When Ga2Al2SiO8 (space group #12) is calculated with MACE-MPA-0 (machine-learned potential), the shear modulus (Hill average) is 97.38 GPa, the Young's modulus (Hill average) is 245.9 GPa, the Poisson's ratio (Hill average) is 0.263, the longitudinal speed of sound in a polycrystal is 8.313 km/s, the transverse speed of sound in a polycrystal is 4.716 km/s and the elastic Debye temperature is 719.9 K.
We ran MACE-MPA-0+D3(BJ) (machine-learned potential) on Sn2TiS5Se (space group #156) and found that its shear modulus (Hill average) is 22.79 GPa, its Young's modulus (Hill average) is 56.75 GPa, its elastic constant C11 is 128.8 GPa, its elastic constant C12 is 40.98 GPa, its elastic constant C13 is 10.42 GPa and its elastic constant C33 is 33.59 GPa.
When PdNiGeSi (space group Pm) is calculated with PET-OMat-S (machine-learned potential), the shear modulus (Hill average) is 49.60 GPa, the Young's modulus (Hill average) is 132.6 GPa, the Poisson's ratio (Hill average) is 0.337, the longitudinal speed of sound in a polycrystal is 5.128 km/s, the transverse speed of sound in a polycrystal is 2.544 km/s and the elastic Debye temperature is 349.4 K.
When fluorite-type stannic oxide is calculated with r2SCAN+rVV10, the shear modulus (Hill average) is 75.43 GPa, the Young's modulus (Hill average) is 205.2 GPa, the elastic constant C11 is 580.3 GPa, the elastic constant C12 is 77.75 GPa and the elastic constant C44 is 23.20 GPa. When SnO2 (P42/mnm) is measured, the shear modulus is 101 GPa (single crystal, Voigt-Reuss-Hill average of ultrasonic elastic constants) and the Young's modulus is 263 GPa (298 K).